- PdRuF$_{6}$ (#163): DFT (r2SCAN) max. atomic-sphere spin moment m$_{s}$ 1.34 μ_B, relative energy of the lowest-lying non-altermagnetic spin structure (lowest altermagnet taken as zero) -82 meV per magnetic atom
- Sr$_{3}$Ir$_{2}$O$_{7}$ (#13): DFT (r2SCAN) max. atomic-sphere spin moment m$_{s}$ 0.35 μ_B [measured: Sr3Ir2O7 (bilayer Ruddlesden-Popper, Ccce): ordered moment 0.35 μB (single crystal, for Ir, single-crystal neutron diffraction)]
- Mn$_{4}$RhPd$_{3}$ (#47): DFT (r2SCAN) max. atomic-sphere spin moment m$_{s}$ 4.12 μ_B
- Fe3O2(BO3) (Pbam): r2SCAN+U max. atomic-sphere spin moment m$_{s}$ 3.97 μ_B, relative energy of the lowest-lying non-altermagnetic spin structure (lowest altermagnet taken as zero) -12 meV per magnetic atom [measured: Fe3O2(BO3) (low-temperature charge-ordered ludwigite, doubled c, Pnma): ordered moment 2.74 μB (for Fe, 10 K, neutron powder diffraction)]
- Ag$_{2}$MnSnTe$_{4}$ (#121): r2SCAN+rVV10 max. atomic-sphere spin moment m$_{s}$ 4.35 μ_B
- CsFeF$_{4}$ (#51): r2SCAN+U max. atomic-sphere spin moment m$_{s}$ 4.02 μ_B, relative energy of the lowest-lying non-altermagnetic spin structure (lowest altermagnet taken as zero) -53 meV per magnetic atom
- Mn2CrO4 (C2/c): r2SCAN+U max. atomic-sphere spin moment m$_{s}$ 4.00 μ_B, mean spin splitting ⟨ΔE$_{s}$⟩ of the filled bands (topmost 1 eV) 0.047 eV, average spin splitting in the lowest 1 eV of unoccupied states 0.053 eV, relative energy of the lowest-lying non-altermagnetic spin structure (lowest altermagnet taken as zero) 3.9 meV per magnetic atom
- Ti$_{2}$PtZn (#139): DFT (r2SCAN) max. atomic-sphere spin moment m$_{s}$ 0.67 μ_B